Calculated properties

MACE-MPA-0 (machine-learned potential) predicts that Ti2CN in P63/mmc has a volume of 10.0 Å³ per atom.

vdW-DF gives K2NaI3 in Immm a volume of 42.4 Å³ per atom.

rev-vdW-DF2 predicts that Sb2Se2Te in R-3m has a volume of 28.9 Å³ per atom. When Sb2Se2Te (R3m) is measured, the volume is 28.79 Å³/atom (diffraction).

PBEsol gives Sn3CSi2 in Imm2 a volume of 23.0 Å³ per atom.

PBEsol+U gives ZnCd2Se3 in P3m1 (-2% uniaxial strain along [0001]) a volume of 25.9 Å³ per atom.

AM05 gives Sr2CdSb2 in Cmc2_1 a volume of 33.0 Å³ per atom.

HSE06 gives BiCuO4 in Cmmm (-0.5% biaxial strain in the (001) plane) a volume of 11.4 Å³ per atom.

SG4 predicts that MgHg5Se4Te2 in P3m1 has a volume of 30.4 Å³ per atom.

PBEsol predicts that LiAlPb2O6 in R3 has a volume of 11.5 Å³ per atom.

SOGGA predicts that LiAgO in F-43m has a volume of 12.3 Å³ per atom.

r²SCAN gives TaGa2Co in F222 a volume of 14.2 Å³ per atom.

PBEsol predicts that GaAl3As3Sb in P3m1 (+2.4% biaxial strain in the (0001) plane) has a volume of 25.2 Å³ per atom.